Ag2CdZn3Ga2S8 [P1], Ge substituting for Ga (site 2 of 2), 1 in 4 by optPBE-vdW → theoretical largest energy gap near the Fermi level 0.912 eV, theoretical electronic gap between occupied and empty levels 0.000 eV
AlB2PAs2 [Imm2] by HSE06 → theoretical largest energy gap near the Fermi level 1.348 eV, theoretical electronic gap between occupied and empty levels 1.348 eV
Ga4Al3P7 [R3] by PBEsol → theoretical largest energy gap near the Fermi level 1.478 eV, theoretical electronic gap between occupied and empty levels 1.478 eV
ScLi3B2O6 [P21/c], Si_{B} center, 1 of 8 replaced by DD-RSH-CAM → theoretical largest energy gap near the Fermi level 5.005 eV, theoretical electronic gap between occupied and empty levels 3.648 eV, total spin magnetic moment of the cell 1 μ_B, largest atomic spin magnetic moment 0.149 μ_B
MgCd3Se3Te [P3m1], As substituting for Se (site 3 of 3), 1 in 12 by LDA → theoretical largest energy gap near the Fermi level 0.376 eV, theoretical electronic gap between occupied and empty levels 0.000 eV
NbFr2SeBr5 [I4mm], neutral Vac_{Fr} center, 36 atoms/cell by HSE06 → theoretical largest energy gap near the Fermi level 2.281 eV, theoretical electronic gap between occupied and empty levels 0.000 eV
rhombohedral LaAlO3 [R-3c], W substituting for Al, 1 in 8 by HSE12s → theoretical largest energy gap near the Fermi level 3.357 eV, theoretical electronic gap between occupied and empty levels 2.349 eV, total spin magnetic moment of the cell 3 μ_B; vs measured: undoped LaAlO3 (R-3c): band gap = 5.6 eV (single crystal, optical measurement)
Ga8Te3Se5, As_{Se} center (site 1 of 5) in a sheet, 6.67% As-doped by HSE06 → theoretical largest energy gap near the Fermi level 1.402 eV, theoretical electronic gap between occupied and empty levels 0.786 eV, total spin magnetic moment of the cell 1 μ_B, largest atomic spin magnetic moment 0.265 μ_B